First-principles data

| compound | space group | system | theory | result | lab value |
|---|---|---|---|---|---|
| orthorhombic Zn8Mg30Li2O39 | #65 | - | evGW0 | theoretical band gap 4.3 eV | - |
| KNO3 | Pmmn | - | r²SCAN+rVV10 | cell volume per atom 13 Å³/atom | KNO3 (R3m): volume 15.04 Å³/atom (123 K, diffraction) |
| tetragonal ZnMg3K4P4 | #111 | - | HSE06 hybrid DFT | theoretical minimum vertical gap between the valence and conduction bands 2.21 eV; density ρ 2.38 g cm⁻³; decomposition energy ΔEd (compound minus competing phases) 9 meV/atom | - |
| pyrochlore Lu2Ge2O7 | Fd-3m | - | HSE06 hybrid DFT | net spin moment 0.0 μ_B/atom | - |
| orthorhombic C3F4 | #60 | B_C | the study of a defect (r²SCAN+rVV10, along one configuration coordinate) | defect Huang-Rhys factor S 9.6; room-temperature linewidth of the acceptor emission band 0.74 eV | - |
| Sc5Te7 | P21/m | - | r²SCAN+rVV10 | density ρ 5.34 g cm⁻³; decomposition energy ΔEd (compound minus competing phases) 41 meV/atom; cohesive energy (E_coh) 4.63 eV/atom; DOS at EF 0.26 per eV per atom | - |
| (0 0 1) ε-molybdenum trioxide surface | - | - | DFT (PBEsol) | VBM depth below vacuum 8.5 eV | MoO3 (Pnma): ionisation energy 9.5 eV |
| triclinic Ca15Ge9O32 | #1 | compare: mixture | BEEF-vdW against the same mixture relaxed again | BEEF-vdW energy relative to the mixture of competing phases 13 meV/atom | - |